Simulation summary

Within r2SCAN meta-GGA, Ti7CoCu8 in Pmm2 (-3% uniaxial strain along [001]) is found to have a volume of 13.6 Å³ per atom.
the Rh-Co compound Rh8Co in I4/mmm, #139 was studied in PET-OMat-S (machine-learned potential), where its volume equals 13.8 Å³ per atom.
Ta3Re4Si in Pmmm was studied in r2SCAN meta-GGA, where its volume equals 15.5 Å³ per atom.
Within PBEsol+D3(BJ), magnesium yttrium nitride (Mg2Y6N) in Fm-3m, #225 is found to have a volume of 24.7 Å³ per atom.
lead tin zinc telluride (PbSn2ZnTe4) in Pmm2, #25 (pressurized to 1.5 GPa) was studied in r2SCAN meta-GGA, where its volume equals 30.4 Å³ per atom.
Within PET-MAD-S 1.6 (machine-learned potential), As4BeGe2Hg in I-42m, #121 is found to have a volume of 22.5 Å³ per atom.
When unstrained C4H5N3O2 (P1) is measured, the volume is 9.69 Å³/atom (105 K, diffraction). Within rVV10, C4H5N3O2 in P1, #1 ([010] axis strained uniaxially by +2%) is found to have a volume of 9.4 Å³ per atom.
Cd4S6SeZn3 in R3m, #160 was studied in PET-OMat-S+D3(BJ) (machine-learned potential), where its volume equals 23.1 Å³ per atom.
When Ta2Se (P4/nmm) is measured, the volume is 18.67 Å³/atom (diffraction). tantalum selenide (Ta2Se) in C2/m, #12 was studied in MACE-MPA-0 (machine-learned potential), where its volume equals 18.6 Å³ per atom.
titanium tantalum nickel silicide (TiTa2NiSi4) in Pmm2, #25 (pressurized to 3 GPa) was studied in MACE-MPA-0 (machine-learned potential) (remark: doubtful: it relaxed to a cell whose proportions differ from the given one's by over 8%), where its volume equals 14.4 Å³ per atom.
Within PET-MAD-S 1.6 (machine-learned potential), silver silicide (Ag5Si) in Amm2, #38 ([100] axis strained uniaxially by +2%) is found to have a volume of 17.0 Å³ per atom.
Within r2SCAN+SOC, niobium tin gold carbide (Nb8Sn3AuC4) in Imm2, #44 (pressurized to 3 GPa) is found to have a volume of 15.4 Å³ per atom.
Within DFT (PBEsol), the Mg-Sc-Pd compound Mg2ScPd9 in R-3m, #166 (pressurized to 12 GPa) is found to have a volume of 15.5 Å³ per atom.
tetragonal strontium hafnate was studied in r2SCAN meta-GGA, where its volume equals 13.6 Å³ per atom.
Experiment gives SiO2 (P3121) a volume of 12.58 Å³/atom (diffraction). Within MACE-MPA-0+D3(BJ) (machine-learned potential), SiO2 in I41/amd (started as I41/amd) is found to have a volume of 20.3 Å³ per atom.
Cd3SSe2 in P3m1, #156 was studied in PET-OMAD-S+D3(BJ) (machine-learned potential), where its volume equals 26.1 Å³ per atom.